Computed values

At the DFT (PBEsol) level, ThTi2O6 in C2/c (+1% uniaxial strain along [010]) (remark: doubtful) shows a hole mass (harmonic mean over directions) of 2.269 m_e.
According to PET-OMat-S+D3(BJ) (machine-learned potential), ordered CdSe0.5Te0.5 in No. 160 (+2.4% (0001) biaxial strain) (remark: without LO-TO splitting) has a highest zone-center phonon of 171 cm⁻¹.
According to SevenNet-l3i5+D3(BJ) (machine-learned potential), the scandium indium gallium oxide ScInGa2O6 in No. 146 has a formation energy of -2.24 eV per atom.
At the DFT (PBE) level, the lithium niobium oxide LiNbO3 in No. 15 shows a volume of 12.4 Å³ per atom. In experiments on LiNbO3 (R3c), the volume is 10.55 Å³/atom (diffraction).
At the DFT (PBE) level, CuO in P42/mmc shows a lattice constant a of 2.944 Å, a lattice constant c of 5.160 Å, a density of 5.907 g/cm³, a mean distance to the nearest neighbour of 1.957 Å, a shortest distance from Cu to its first shell of neighbours of 1.957 Å and a longest distance from Cu to its first shell of neighbours of 1.957 Å. As measured, CuO (monoclinic, C2/c) has a density of 6.4 g/cm³ (298 K).
At the DFT (PBEsol) level, Li2ZrWO6 in R3 (-0.5% biaxial strain in the (0001) plane) shows a lattice constant a of 5.140 Å, a lattice constant c of 13.91 Å, a density of 6.023 g/cm³, a mean distance to the nearest neighbour of 1.945 Å, a shortest distance from O to its first shell of neighbours of 1.864 Å and a longest distance from O to its first shell of neighbours of 2.311 Å.
According to PW91, InAlO3 in Cm (-1.5% uniaxial strain along [001]) has an electron effective mass of 0.25 electron masses.
At the MACE-MPA-0 (machine-learned potential) level, IrAl intermetallic in No. 156 (-1% (0001) biaxial strain) shows a volume of 14.3 Å³ per atom.
According to TPSS, the hafnium vanadium oxide HfVO4 in No. 166 has a density of states within about 0.2 eV of the Fermi level of 0.491 states/eV per atom, a spin polarisation near the Fermi level of 100 % and a largest spin moment on one atom of 1.072 μB.
At the PET-MAD-S 1.6 (machine-learned potential) level, the cadmium mercury zinc sulfide Cd3HgZn2S6 in No. 156 shows a lowest optical phonon at the zone centre (negative if imaginary) of 21.74 cm⁻¹.
According to DFT (PBE), the vanadium silicide VSi in No. 65 (cell parameters taken from TiSi) has a lowest optical phonon at the zone centre (negative if imaginary) of 47.49 cm⁻¹.
At the GW (G₀W₀@PBE) level, the scandium gallium aluminum oxide Sc2GaAlO6 in No. 146 shows a calculated smallest direct gap of 6.724 eV.